First-principles data

- AlCuS2 (Pmn21): DFT-LDA (remark: doubtful: it includes the strain energy of another functional's geometry) total energy with respect to the I-42d-ordered phase 92.69 meV/atom
- MgHfTiO5 (Cmc21), +2.4% biaxial strain in the (001) plane: MACE-MPA-0 (machine-learned potential) cell volume per atom 13.1 Å3/atom
- AgCu2I4 (P-42m): GFN1-xTB (tight binding) cell volume per atom 33.2 Å3/atom
- Cl6MoNi (R-3): r2SCAN meta-GGA cell volume per atom 21.3 Å3/atom
- GeSeTe, two-dimensional (2D) nanosheet, under an in-plane biaxial strain of -1%: PBEsol+SOC (remark: doubtful) vacuum work function 5.03 eV
- SrMnSb2 (P4/nmm), +0.75% biaxial strain in the (001) plane: DFT (PBEsol) highest spin magnetic moment among all atomic sites 3.558 μ_B, elastic strain energy 0.847 meV/atom, average of the two in-plane principal stresses (tension taken as positive) 0.722 GPa [measured: unstrained SrMnSb2 (orthorhombic Pnma): ordered moment = 4 μB (single crystal, for Mn, 80 K, single-crystal neutron diffraction)]
- PbSiO3 (P2/c): DD-RSH-CAM calculated E_g^dir 5.269 eV
- Te2V (R3m), at p = 1.5 GPa: optPBE-vdW net spin moment 0.29 μB/atom
- MgPbSe4Zn2 (I-42m): DFT (PBEsol) crystal density 5.237 g cm⁻³, average distance from each atom to its closest neighbor 2.543 Å, a-axis length 5.943 Å, unit-cell edge length c 12.18 Å, average distance from the Pb site to its 4 nearest neighbors 2.897 Å
- Mo2O8PbSr (I-4), uniaxially strained by -1.6% along [001]: GLLB-SC calculated E_g^dir 5.039 eV
- Cd2CsPRbSb (P-3m1): PET-OMat-S (machine-learned potential) VRH shear modulus G 14.14 GPa, isotropic Young's modulus in the Voigt–Reuss–Hill (VRH) scheme 34.91 GPa, elastic stiffness constant C11 62.02 GPa, elastic stiffness constant C12 23.74 GPa, elastic stiffness constant C13 5.27 GPa, elastic stiffness constant C33 27.66 GPa
- C4O2Te4 (P21/c): r2SCAN+D3(BJ) calculated E_g^dir 1.729 eV
- Ti2Ag (I4/mmm), -0.75% uniaxial strain along [100]: DFT (PBEsol) DOS near E_F (about ±0.2 eV) 0.760 states/eV per atom, Fermi velocity averaged over the Fermi surface 3.152 10⁵ m/s, elastic strain energy 0.367 meV/atom, applied uniaxial stress (σ > 0 for tension) -0.659 GPa
- BN (F-43m), biaxially strained by -1% in the (111) plane: PBE0 calculated VBM–CBM gap 6.61 eV [measured: unstrained BN (cubic, F-43m): band gap = 6.36 eV (indirect)]
- Br2F4Pb3 (P-3m1): DFT (PBEsol) minimum optical phonon frequency ω_min at the Γ point (imaginary modes negative) 24.16 cm⁻¹, average high-frequency dielectric constant 3.991, orientationally averaged refractive index in the long-wavelength limit 1.998, Δn (n_e − n_o) -0.137
- Ga2GeTe (Fdd2), I-4 order: HSE06 hybrid DFT calculated VBM–CBM gap 1.04 eV
- Ca2InIr4Si3 (P-4m2): DFT (PBEsol) E_f -0.73 eV atom⁻¹
- 211 MAX phase AlCTi2: optPBE-vdW cell volume per atom 14.1 Å3/atom
- B4Co2CrMg (Pmmm): SevenNet-0 (machine-learned potential) (remark: without LO-TO splitting) highest-frequency Γ mode without LO–TO splitting 901 cm⁻¹
- Ta5Cr4 (I4/mmm): PET-OMat-S (machine-learned potential) elastic stiffness constant C44 48.51 GPa, Voigt-Reuss-Hill Poisson ratio ν_VRH 0.369, v_L (polycrystal) 4.628 km s⁻¹, transverse elastic wave velocity in the polycrystal 2.109 km s⁻¹, θ_D from elastic constants 284.9 K
- CrPd6Ru (P4/mmm): MS-B86bl (remark: doubtful) net spin moment 0.48 μB/atom
- MgGeO3 (Pbca), -0.75% biaxial strain in the (001) plane: HSE06 hybrid DFT cell volume per atom 11.2 Å3/atom [measured: unstrained MgGeO3 (C2/c): volume = 10.88 Å³/atom (293 K, diffraction)]
- As3GaIn2 (P-4m2): HSE06 hybrid DFT calculated E_g^dir 0.496 eV
- Ir3Mg4 (R-3m), using the Ir3In4 cell parameters: MGGAC DOS near E_F (about ±0.2 eV) 0.724 states/eV per atom